According to DFT (r2SCAN), Au₃O₂ (No. 166) has a cell volume per atom of 16.5 Å³ per atom. At the DFT (r2SCAN) level, K₂CdGeS₄ (No. 82) shows a cell volume per atom of 27.1 Å³ per atom. According to PET-OMat-S (machine-learned potential), Ti₃CN₂ (No. 71) has a cell volume per atom of 9.8 Å³ per atom. At the optPBE-vdW level, Rb₂CrH₅ (No. 123) (remark: not the ground state) shows a cell volume per atom of 18.2 Å³ per atom. At the DFT-LDA level, GaAl₂BP₄ (No. 38) shows a cell volume per atom of 17.6 Å³ per atom. At the DFT (r2SCAN) level, CuPt-ordered InAlP₂ (No. 160) (under 3 GPa pressure) shows a cell volume per atom of 22.2 Å³ per atom. According to HSE12s, LaMo₂Ge₂C (No. 123) has a cell volume per atom of 16.7 Å³ per atom. At the MS-B86bl level, manganese(II) hexafluorotitanate (MnTiF₆) (No. 225) (-2% [111] uniaxial strain) shows a cell volume per atom of 16.2 Å³ per atom. According to SevenNet-l3i5 (machine-learned potential), BaPdTe₂ (No. 119) has a cell volume per atom of 31.6 Å³ per atom. At the DFT (PBEsol) level, HfZrSi₂O₈ (No. 82) ((001) biaxial strain, ε = +1.2%) shows a cell volume per atom of 9.9 Å³ per atom. At the DFT (PBEsol) level, PdSb2 (Pnnm) (+2.4% uniaxial strain along [010]) shows a cell volume per atom of 23.6 Å³ per atom. In experiments on unstrained PdSb2 (Pa-3), the volume is 22.51 Å³/atom (diffraction). According to DFT (r2SCAN), sodium hydrogen sulfide (NaHS) (No. 87) ((001) biaxial strain, ε = +2.4%) has a cell volume per atom of 18.2 Å³ per atom. According to DFT (PBEsol), ScAgSn (P63mc) has a cell volume per atom of 20.8 Å³ per atom. When ScAgSn (P-62m) is measured, the volume is 20.94 Å³/atom (293 K, diffraction). At the vdW-DF2 level, AlInGaBAs₄ (No. 6) shows a cell volume per atom of 24.1 Å³ per atom. At the DFT (r2SCAN) level, Zn₂SnGeN₄ (No. 82) (-0.5% [001] uniaxial strain) shows a cell volume per atom of 12.4 Å³ per atom. At the MACE-MPA-0 (machine-learned potential) level, ScLaO₃ (No. 15) shows a cell volume per atom of 13.6 Å³ per atom. As measured, ScLaO3 (Pnma) has a volume of 13.31 Å³/atom (diffraction). According to DFT-LDA, SrPbS2 (P4/mmm) has a cell volume per atom of 25.4 Å³ per atom. At the TM level, GaAlB₂N₄ (No. 8) ((100) biaxial strain, ε = -0.8%) shows a cell volume per atom of 8.2 Å³ per atom. According to vdW-DF, Mg₂SiTe₄ (No. 121) has a cell volume per atom of 36.7 Å³ per atom. According to PET-MAD-S 1.6 (machine-learned potential), epsilon-FeSi-type nickel monosilicide (-2.4% [001] uniaxial strain) has a cell volume per atom of 11.2 Å³ per atom. Measurements on unstrained NiSi (Pnma) find a volume of 12.15 Å³/atom (diffraction). According to DFT (r2SCAN), Cu2O (Pn-3m) (-1.5% biaxial strain in the (111) plane) has a cell volume per atom of 12.8 Å³ per atom. Measurements on unstrained Cu2O (Pn-3m) find a volume of 12.97 Å³/atom (diffraction). According to hybrid DFT (HSE06), Mg3Cd3S4Te2 (P3m1) has a cell volume per atom of 27.4 Å³ per atom. At the hybrid DFT (HSE06) level, TiNbMoCu5 (P4/mmm) shows a cell volume per atom of 13.6 Å³ per atom. At the SevenNet-l3i5+D3(BJ) (machine-learned potential) level, ScAl₂CNO (No. 166) (+1.5% [11-20] uniaxial strain) shows a cell volume per atom of 11.1 Å³ per atom. According to DFT (r2SCAN), BaSrPtGa (R3m) (at 2 GPa) has a cell volume per atom of 33.4 Å³ per atom. At the DFT (PBEsol) level, NbAl (No. 187) shows a cell volume per atom of 16.9 Å³ per atom. According to LAK, Al₅As₂Sb₃ (No. 166) has a cell volume per atom of 21.9 Å³ per atom. At the DFT (r2SCAN) level, SrPtO₃ (No. 74) ((100) biaxial strain, ε = +2%) shows a cell volume per atom of 12.8 Å³ per atom. At the hybrid DFT (HSE06) level, YScGe₂O₇ (No. 5) shows a cell volume per atom of 13.1 Å³ per atom. According to r2SCAN+D3(BJ), barium iodide (BaI₂) (No. 139) has a cell volume per atom of 47.0 Å³ per atom. In the lab, BaI2 (Pnma) shows a volume of 42.18 Å³/atom (diffraction). According to HISS, WHfVO6 (P312) (remark: not the ground state) has a cell volume per atom of 11.1 Å³ per atom. At the TM level, LiLa₂AuO₂Se₂ (No. 115) ((001) biaxial strain, ε = +0.8%) shows a cell volume per atom of 19.0 Å³ per atom.